r2SCAN meta-GGA run on Au1 Cl3 (P21/c, No. 14) finished: volume = 27.9 Å³ per atom [lab value: volume = 26.81 Å³/atom (diffraction)]
HSE06 hybrid DFT run on scheelite LiGdF4, crystal structure from r2SCAN with D4 dispersion (remark: on the structure from r²SCAN+D4, of the electrons alone, at long wavelengths) finished: refractive index = 1.49, birefringence = 0.0343
vdW-DF3-opt2 run on CoGa3 (P42/mnm) finished: net magnetic moment = 0.00 μB per atom
r2SCAN meta-GGA run on hexagonal FeGe (P6/mmm, No. 191) finished: formation energy = 0.00 eV per atom
r²SCAN+D4 run on MnBr2 (P-3m1) (remark: in its own antiferromagnetic order) finished: net magnetic moment = 0.00 μB per atom
TASK run on In1 K1 O6 Te2 (Pnma, No. 62), r2SCAN-optimized structure finished: calculated band gap = 4.01 eV
vdW-DF3-opt2 run on Fe2P-type Pd2Ge finished: formation energy = -0.53 eV per atom
HSE06, corrected for spin-orbit coupling run on Tl2O3 (Ia-3) finished: calculated band gap = 0.29 eV [lab value: band gap = 1.4 eV (degenerate n-type)]
vdW-DF3-opt2 run on delafossite CoPdO2 (R-3m) finished: isotropic shear modulus = 88.8 GPa, isotropic Young's modulus = 235 GPa, isotropic Poisson's ratio = 0.321, elastic constant C11 = 325 GPa, elastic constant C12 = 128 GPa, elastic constant C13 = 141 GPa
PET-OMat (a learned potential that was trained on PBE), at its own relaxed structure and not DFT's run on rock-salt TiC (Fm-3m) finished: formation energy = -0.81 eV per atom [lab value: formation enthalpy = -43.9 kcal/mol (B1, 298 K)]
PBE0 run on Cs1 Er1 Se3 Zn1 (Cmcm, No. 63) (remark: 4f levels left out) finished: calculated least direct gap = 3.82 eV [lab value: optical gap = 2.56 eV (for the face normal to the 10.9 Å axis, at an unstated temperature, by optical absorption, on a single crystal)]
B3LYP run on Bi3 Cl1 O4 (C2/c, No. 15) finished: calculated least direct gap = 4.14 eV
vdW-DF3-opt2 run on L12 FePd3 finished: formation energy = -0.09 eV per atom [lab value: formation enthalpy = -63.99 kJ/mol, or -0.1658 eV/atom (high-temperature direct synthesis calorimetry)]
DFT (PBEsol) run on orthorhombic I finished: lattice constant a = 7.506 Å, lattice constant b = 4.389 Å, lattice constant c = 9.630 Å [lab value: a = 4.79 Å (oC8, on the paper's own axes)]
BLYP run on Br3 Cr1 (R-3, No. 148) (remark: it relaxed far from the starting structure) finished: spin moment of Cr = 2.83 μB [lab value: ordered moment = 2.74 μB (for Cr, extrapolated to 0 K, by neutron diffraction, on a powder)]
vdW-DF3-opt2 run on corundum-type Ti2O3 (R-3c) finished: net magnetic moment = 0.00 μB per atom
BLYP run on B2 ScIr finished: lattice constant a = 3.272 Å [lab value: a = 3.205 Å (CsCl type)]
AM05 run on B4 Mn3 (Immm, No. 71) finished: net magnetic moment = 0.27 μB per atom
BEEF-vdW run on dhcp La (P63/mmc) finished: lattice constant a = 3.782 Å, lattice constant c = 12.121 Å [lab value: a = 3.77, c = 12.16 Å (α hcp)]
PBE0 run on Cl3 Hg1 Tl1 (Pnma, No. 62) finished: volume = 31.4 Å³ per atom
PBE0 run on cubic BaF2 (remark: without LO-TO splitting) finished: highest zone-center phonon frequency = 237 cm⁻¹ [lab value: highest zone-centre phonon = 240.9 cm⁻¹ (fluorite, single crystal, 300 K, Raman spectroscopy)]
DFT-LDA run on antifluorite Mg2Ge finished: formation energy = -0.31 eV per atom [lab value: formation enthalpy = -103 kJ/mol (least negative of the published measurements)]
vdW-DF3-opt2 run on Mn1 Ni1 (P4/mmm, No. 123) (remark: in its own antiferromagnetic order) finished: net magnetic moment = 0.00 μB per atom
BLYP run on rock-salt CsF (Fm-3m, No. 225) (remark: of the electrons alone, at long wavelengths) finished: refractive index = 1.49, birefringence = 0.000 [lab value: refractive index = 1.472 (cubic, single crystal, at 1000 nm, 298 K)]
DFT (PBEsol) run on AlB2-type CrB2 (P6/mmm, No. 191) finished: elastic constant C33 = 412 GPa, elastic constant C44 = 170 GPa, elastic constant C66 = 240 GPa [lab value: C33 = 343.3 GPa (single crystal, 300 K, rectangular parallelepiped resonance), C44 = 143.1 GPa (single crystal, 300 K, rectangular parallelepiped resonance), C66 = 233.2 GPa (single crystal, 300 K, rectangular parallelepiped resonance)]
r²SCANh run on H3 Li1 O6 Se2 (Pc, No. 7) finished: lattice constant a = 5.440 Å, lattice constant b = 7.929 Å, lattice constant c = 7.117 Å, cell angle β = 122.89 degrees
RPBE run on Cd1 Eu1 Ge1 Se4 (Ama2, No. 40) (remark: in its own antiferromagnetic order) finished: net magnetic moment = 0.00 μB per atom
PET-OMat, harmonic, on a structure that the potential relaxed and DFT didn't run on cubic CaF2 (remark: without LO-TO splitting) finished: highest zone-center phonon frequency = 306 cm⁻¹ [lab value: highest zone-centre phonon = 323 cm⁻¹ (fluorite, single crystal, 300 K, Raman spectroscopy)]
RPBE run on CaTa4O11 (P6322) finished: static dielectric constant = 57.0 [lab value: static permittivity = 30 (in the basal plane, LCR meter)]
RPBE run on ZnMoO4 (P-1) (remark: it relaxed far from the starting structure) finished: electronic permittivity = 3.47
vdW-DF3-opt2, Reuss's bound, as under hydrostatic pressure run on β-GaS (P63/mmc, No. 194) finished: bulk modulus = 30 GPa [lab value: bulk modulus = 37 GPa]
r²SCANh run on M-fergusonite SmNbO4 finished: lattice constant a = 7.185 Å, lattice constant b = 11.177 Å, lattice constant c = 5.138 Å, cell angle β = 131.60 degrees [lab value: b = 11.18 Å (powder XRD, on the paper's own axes)]